Computed values

formula  space group  system  experiment  functional  result
CsCl-type AuZn  -  -  C44 66.6 GPa (single crystal, 0 K, resonant ultrasound spectroscopy)  DFT-r2SCAN  elastic stiffness c44 52.37 GPa; Poisson's ratio νH in the Hill approximation 0.424
lithium nickel oxide (LiNiO2)  #123  -  -  SevenNet-0 (machine-learned potential)  elastic stiffness c44 61.52 GPa; Poisson's ratio νH in the Hill approximation 0.311; polycrystalline longitudinal elastic wave velocity vl 6.892 km/s; shear sound speed (polycrystalline) 3.607 km/s; Debye temperature ΘD from the average sound velocity 589.6 K
FeCoNi  I4mm  -  FeCoNi (alloy, Fm-3m): Poisson's ratio 0.34 (isotropic average from single-crystal sound velocities)  PET-OMat-S (machine-learned potential)  elastic stiffness c44 83.64 GPa; Poisson's ratio νH in the Hill approximation 0.351; polycrystalline longitudinal elastic wave velocity vl 5.321 km/s; shear sound speed (polycrystalline) 2.547 km/s; Debye temperature ΘD from the average sound velocity 382.0 K
ZrCd3  #221  -  -  r2SCAN+rVV10  elastic stiffness c44 59.53 GPa; Poisson's ratio νH in the Hill approximation 0.329; polycrystalline longitudinal elastic wave velocity vl 4.015 km/s; shear sound speed (polycrystalline) 2.027 km/s; Debye temperature ΘD from the average sound velocity 245.8 K
Hf8Al2C3N3  #164  -  -  MACE-MPA-0 (machine-learned potential)  elastic stiffness c44 121.2 GPa
NbMo  Pm-3m  -  Nb0.5Mo0.5 (alloy, bcc, Im-3m): Debye temperature 380 K (calorimetric)  DFT-PBEsol  elastic stiffness c44 66.95 GPa; Poisson's ratio νH in the Hill approximation 0.332; polycrystalline longitudinal elastic wave velocity vl 6.005 km/s; shear sound speed (polycrystalline) 3.008 km/s; Debye temperature ΘD from the average sound velocity 396.5 K
TlKMnF4  #107  -  -  CHGNet 0.3.0+D3(BJ) (machine-learned potential)  elastic stiffness c44 6.39 GPa; Poisson's ratio νH in the Hill approximation 0.360; polycrystalline longitudinal elastic wave velocity vl 3.446 km/s; shear sound speed (polycrystalline) 1.613 km/s; Debye temperature ΘD from the average sound velocity 209.3 K
Ag  Fm-3m  -  C44 46.1 GPa (fcc, 298 K)  DFT (LDA)  elastic stiffness c44 77.03 GPa
calcium (Ca)  #225  pressure: 8 GPa  -  WC  elastic stiffness c44 23.90 GPa
BeCd3S2Se2  #156  -  -  PET-OMAD-S (machine-learned potential)  elastic stiffness c44 16.15 GPa; Poisson's ratio νH in the Hill approximation 0.361; polycrystalline longitudinal elastic wave velocity vl 4.080 km/s; shear sound speed (polycrystalline) 1.901 km/s; Debye temperature ΘD from the average sound velocity 222.3 K
GaBNAs  #187  -  -  PET-MAD-S 1.6+D3(BJ) (machine-learned potential)  elastic stiffness c44 3.85 GPa; Poisson's ratio νH in the Hill approximation 0.269
CoPtSi4  #166  -  -  PET-OMat-S (machine-learned potential)  elastic stiffness c44 31.23 GPa; Poisson's ratio νH in the Hill approximation 0.374; polycrystalline longitudinal elastic wave velocity vl 5.453 km/s; shear sound speed (polycrystalline) 2.445 km/s; Debye temperature ΘD from the average sound velocity 336.6 K
TiSn2S4Se2  #156  -  -  PET-MAD-S 1.6+D3(BJ) (machine-learned potential)  elastic stiffness c44 10.84 GPa; Poisson's ratio νH in the Hill approximation 0.253
Ga2AlN3  #119  -  -  MACE-MPA-0 (machine-learned potential)  elastic stiffness c44 152.5 GPa
TiTa2N3  I4/mmm  -  -  PET-MAD-S 1.6 (machine-learned potential)  elastic stiffness c44 72.45 GPa; Poisson's ratio νH in the Hill approximation 0.314; polycrystalline longitudinal elastic wave velocity vl 5.887 km/s; shear sound speed (polycrystalline) 3.068 km/s; Debye temperature ΘD from the average sound velocity 468.2 K
Ta2Nb3N5  #187  -  -  PET-OMat-S (machine-learned potential)  elastic stiffness c44 196.7 GPa; Poisson's ratio νH in the Hill approximation 0.228; polycrystalline longitudinal elastic wave velocity vl 7.622 km/s; shear sound speed (polycrystalline) 4.522 km/s; Debye temperature ΘD from the average sound velocity 669.6 K
Ga4AlP5  #160  -  -  GFN1-xTB (tight binding)  elastic stiffness c44 34.71 GPa; Poisson's ratio νH in the Hill approximation 0.261; Vickers hardness HV from an empirical formula 5.885 GPa; polycrystalline longitudinal elastic wave velocity vl 5.924 km/s; shear sound speed (polycrystalline) 3.368 km/s; Debye temperature ΘD from the average sound velocity 396.2 K
Li8GeO6  #185  -  -  PET-OMat-S (machine-learned potential)  elastic stiffness c44 57.25 GPa; Poisson's ratio νH in the Hill approximation 0.220; polycrystalline longitudinal elastic wave velocity vl 7.405 km/s; shear sound speed (polycrystalline) 4.439 km/s; Debye temperature ΘD from the average sound velocity 689.1 K
Mg3ZnSSe3  #160  -  -  PET-OMat-S (machine-learned potential)  elastic stiffness c44 16.74 GPa; Poisson's ratio νH in the Hill approximation 0.331; polycrystalline longitudinal elastic wave velocity vl 4.708 km/s; shear sound speed (polycrystalline) 2.367 km/s; Debye temperature ΘD from the average sound velocity 269.8 K
TiTa3Co8  #156  -  -  MACE-MPA-0 (machine-learned potential)  elastic stiffness c44 51.61 GPa
Ba2InSbO6  #123  -  -  DFT-PBEsol  elastic stiffness c44 68.00 GPa; Poisson's ratio νH in the Hill approximation 0.253; polycrystalline longitudinal elastic wave velocity vl 5.831 km/s; shear sound speed (polycrystalline) 3.351 km/s; Debye temperature ΘD from the average sound velocity 456.1 K
MgHfP2  R-3m  -  -  PET-OMAD-S (machine-learned potential)  elastic stiffness c44 49.91 GPa; Poisson's ratio νH in the Hill approximation 0.275; polycrystalline longitudinal elastic wave velocity vl 5.076 km/s; shear sound speed (polycrystalline) 2.830 km/s; Debye temperature ΘD from the average sound velocity 355.9 K
Ge4SnSe5  R-3m  -  -  MACE-MPA-0 (machine-learned potential)  elastic stiffness c44 48.30 GPa; Poisson's ratio νH in the Hill approximation 0.288; polycrystalline longitudinal elastic wave velocity vl 4.152 km/s; shear sound speed (polycrystalline) 2.264 km/s; Debye temperature ΘD from the average sound velocity 262.1 K
In2BP3  #156  -  -  MACE-MPA-0 (machine-learned potential)  elastic stiffness c44 21.76 GPa; Poisson's ratio νH in the Hill approximation 0.371; Vickers hardness HV from an empirical formula 3.043 GPa; polycrystalline longitudinal elastic wave velocity vl 4.802 km/s; shear sound speed (polycrystalline) 2.173 km/s; Debye temperature ΘD from the average sound velocity 261.9 K